First-principles data

* MgIn2S4 [Imma]: AM05 a-axis length 7.641 Å, b-axis lattice constant 7.563 Å, c-axis lattice parameter 10.703 Å
* green phase BaYb₂CuO₅: r²SCANh a-axis length 12.009 Å, b-axis lattice constant 5.592 Å, c-axis lattice parameter 7.055 Å [expt.: a = 12.065, b = 5.615, c = 7.057 Å (diffraction, on the paper's own axes)]
* hcp Co [P63/mmc]: r²SCANh a-axis length 2.463 Å, c-axis lattice parameter 4.045 Å [expt.: a = 2.507, c = 4.069 Å (hcp, 298 K)]
* Y₅Pb₃ [P6₃/mcm, No. 193]: r²SCANh a-axis length 9.018 Å, c-axis lattice parameter 6.662 Å
* Cs2CO3 [P21/c]: LAK a-axis length 6.186 Å, b-axis lattice constant 10.441 Å, c-axis lattice parameter 7.927 Å, β 96.95 degrees
* Fe2Mo3O8 [P63mc]: PBE a-axis length 5.812 Å, c-axis lattice parameter 9.955 Å [expt.: a = 5.782, c = 10.053 Å (kamiokite)]
* zabuyelite (dilithium carbonate) [C2/c, No. 15]: LAK a-axis length 8.326 Å, b-axis lattice constant 4.972 Å, c-axis lattice parameter 6.125 Å, β 114.57 degrees [expt.: a = 8.345, b = 4.975, c = 6.16 Å (4 K, neutron powder diffraction, on the paper's own axes)]
* dilithium tungstate [R3̄, No. 148]: PBE a-axis length 14.554 Å, c-axis lattice parameter 9.698 Å [expt.: a = 14.376, c = 9.616 Å (powder X-ray diffraction)]
* half-Heusler ZrNiSn [F-43m]: PBE0 a-axis length 6.094 Å [expt.: a = 6.121 Å (powder XRD)]
* niobium hemicarbide [Pnma, No. 62]: revPBE a-axis length 10.998 Å, b-axis lattice constant 3.111 Å, c-axis lattice parameter 5.005 Å
* Sr-åkermanite (distrontium magnesium disilicate): PBE+D3 a-axis length 8.025 Å, c-axis lattice parameter 5.172 Å [expt.: a = 8.011, c = 5.164 Å (293 K, diffraction)]
* BaNd₂ZnO₅ [I4/mcm, No. 140]: PBE+D3 a-axis length 6.762 Å, c-axis lattice parameter 11.583 Å [expt.: a = 6.76, c = 11.546 Å (tetragonal, x-ray powder Rietveld refinement)]
* CuV2S4 [Fd-3m]: PBE0 a-axis length 9.921 Å [expt.: a = 9.808 Å (spinel)]
* Zn₃P₂S₈ [P4̄n2, No. 118]: r²SCAN+D3 a-axis length 7.742 Å, c-axis lattice parameter 9.072 Å [expt.: a = 7.823, c = 9.053 Å (diffraction)]
* lithium yttrium tetrafluoride [I4₁/a, No. 88]: r²SCAN+D3 a-axis length 5.136 Å, c-axis lattice parameter 10.706 Å [expt.: a = 5.167, c = 10.733 Å (scheelite)]
* rock-salt yttrium(III) nitride: vdW-DF2 a-axis length 4.983 Å [expt.: a = 4.88 Å (X-ray diffraction)]